Simulation summary

Q: What does GFN1-xTB (tight binding) give for SnGeSi [C2/m] (-2.4% biaxial strain in the (100) plane) (remark: without LO-TO splitting)?
A: The highest optical phonon frequency at Γ is 484 cm⁻¹.

Task: estimate the DFT-LDA result for LaNi2As2 [I4/mmm].
Answer: DOS within ~0.2 eV of EF 0.415 states/eV per atom

Task: estimate the DFT (PBEsol) result for Cu2CdTiS2Se2 [Fmm2] (remark: without LO-TO splitting).
Answer: highest optical phonon frequency at Γ 399 cm⁻¹

Task: estimate the PET-MAD-S 1.6 (machine-learned potential) result for Zr3Ti3Ge2As [P-62m] (+2% biaxial strain in the (0001) plane, other dimensions held).
Answer: lowest ω_opt(Γ) (< 0 if imaginary) 110.9 cm⁻¹

Task: estimate the r2SCAN+rVV10 result for NaLiScMnSe₄ [P2/m, No. 10] (remark: doubtful: it includes the strain energy of another functional's geometry).
Answer: ΔE_mix vs. P2/m Li₂ScMnSe₄ and P2/m Na₂ScMnSe₄ 16.87 meV/atom

Task: estimate the DFT (PBEsol) result for Ag₂CdSiSe₄ [I4̄2m, No. 121].
Answer: bulk modulus B 58 GPa

Task: estimate the PET-MAD-S 1.6 (machine-learned potential) result for CsRbAu2Cl2F4 [Cm].
Answer: cell volume per atom 25.4 Å^3/atom

Q: What does r2SCAN meta-GGA give for Ga₆PN₃Sb₂ [Cm, No. 8]?
A: The DOS within ~0.4 eV of EF is 0.202 states/eV per atom and the highest phonon frequency at q = 0 for the cell used in the calculation is 679.0 cm⁻¹.

Task: estimate the DFT (PBEsol) result for HgAlSbTe [R3m, No. 160] (remark: without LO-TO splitting).
Answer: highest optical phonon frequency at Γ 302 cm⁻¹

Task: estimate the DFT (PBEsol) result for TiNb₂MoN₄ [P3m1, No. 156].
Answer: bulk modulus B 330 GPa

Task: estimate the HSE06 hybrid DFT result for Ti₆Ga₂C [P6̄2m, No. 189].
Answer: cell volume per atom 14.6 Å^3/atom

Q: What does HSE06 hybrid DFT give for Pd3Ag2AuO6 [P2/m]?
A: The cell volume per atom is 13.7 Å^3/atom.

Task: estimate the SevenNet-0 (machine-learned potential) result for Ba₃As₅PN₈O₆ [P1, No. 1].
Answer: polycrystalline transverse sound velocity 2.443 km/s and Debye temperature from elastic constants 326.4 K

Task: estimate the HSE06 hybrid DFT result for MoTe₂ [P6̄m2, No. 187] (under biaxial strain of +3% in the (0001) plane, other dimensions fixed).
Answer: computed energy band gap 1.14 eV
Experiment gives unstrained MoTe2 (2H, P63/mmc) a band gap of 1.0 eV (indirect, bulk).

Task: estimate the DFT (PBEsol) result for HgGaAsS [R3m].
Answer: cell volume per atom 23.8 Å^3/atom

Task: estimate the r2SCAN+D4 result for RbCaSbI₆ [P312, No. 149] (under biaxial strain of +1.5% in the (0001) plane).
Answer: cell volume per atom 47.4 Å^3/atom

Q: What does PET-MAD-S 1.6+D3(BJ) (machine-learned potential) give for β-HgS [F4̄3m, No. 216] (remark: without LO-TO splitting)?
A: The highest optical phonon frequency at Γ is 158 cm⁻¹.
Experiment gives HgS (F-43m) a highest zone-centre phonon of 177 cm⁻¹ (film, optical spectra).

Task: estimate the HSE12s result for Cd2Hg3S3Se2 [Imm2].
Answer: cell volume per atom 27.0 Å^3/atom

Task: estimate the r2SCAN meta-GGA result for W₈SiGe₃ [P422, No. 89].
Answer: E_f 0.23 eV/atom

Q: What does AM05 give for PdMg [R-3m]?
A: The cell volume per atom is 15.7 Å^3/atom.
Measurements on PdMg (Pm-3m) find a volume of 15.19 Å³/atom (diffraction).

Task: estimate the DFT (PBEsol) result for Sr₂Cu₂Ag [Immm, No. 71].
Answer: lowest ω_opt(Γ) (< 0 if imaginary) 80.14 cm⁻¹, EPC constant λ 0.328 and electronic mean free path ℓ at 300 K 8.167 nm

Task: estimate the DFT (PBEsol) result for CsNaCrCl₆ [P312, No. 149].
Answer: DOS within ~0.2 eV of EF 0.826 states/eV per atom, degree of spin polarisation around EF 99.96 %, C11 15.90 GPa, C12 13.75 GPa, C13 9.03 GPa and C33 15.21 GPa

Q: What does HSE06 hybrid DFT give for TiAuAg₂ [I4/mmm, No. 139] (remark: doubtful: it relaxed to a cell whose proportions differ from the given one's by over 8%)?
A: The DOS within ~0.2 eV of EF is 0.405 states/eV per atom, the degree of spin polarisation around EF is 13.90 % and the largest on-site spin moment is 1.417 μB.

Q: What does DFT (PBEsol) give for Ga₃AlP₂As₂ [Fmm2, No. 42] (under +1.8% shear between [010] and [001])?
A: The lowest ω_opt(Γ) (< 0 if imaginary) is 88.47 cm⁻¹.

Task: estimate the r2SCAN+D3(BJ) result for MgCu₂O₄ [I4₁/a, No. 88].
Answer: cell volume per atom 9.5 Å^3/atom

Task: estimate the mBEEF result for Sr₃CaO₄ [Pm3̄m, No. 221] (+1% strain along [001], no Poisson relaxation).
Answer: computed energy band gap 4.04 eV

Task: estimate the optB88-vdW result for MgO [P4₂/mnm, No. 136].
Answer: lowest ω_opt(Γ) (< 0 if imaginary) 100.5 cm⁻¹

Task: estimate the HSE06 hybrid DFT result for TaAu₅ [C2/m, No. 12].
Answer: lowest ω_opt(Γ) (< 0 if imaginary) 57.47 cm⁻¹

Task: estimate the DFT-LDA result for YTlGeI6 [P312].
Answer: E_f -1.20 eV/atom

Task: estimate the HISS result for VZnAl2 [I-4m2].
Answer: lowest ω_opt(Γ) (< 0 if imaginary) 178.5 cm⁻¹

Q: What does r2SCAN meta-GGA give for Mg₂HfZrN₄ [P2/m, No. 10]?
A: The E_f is -1.70 eV/atom.

Q: What does r2SCAN meta-GGA give for LiNaGa₂S₄ [I4̄, No. 82]?
A: The hole effective mass mh* harmonically averaged over directions is 0.715 mₑ and the highest phonon frequency at q = 0 for the cell used in the calculation is 365.4 cm⁻¹.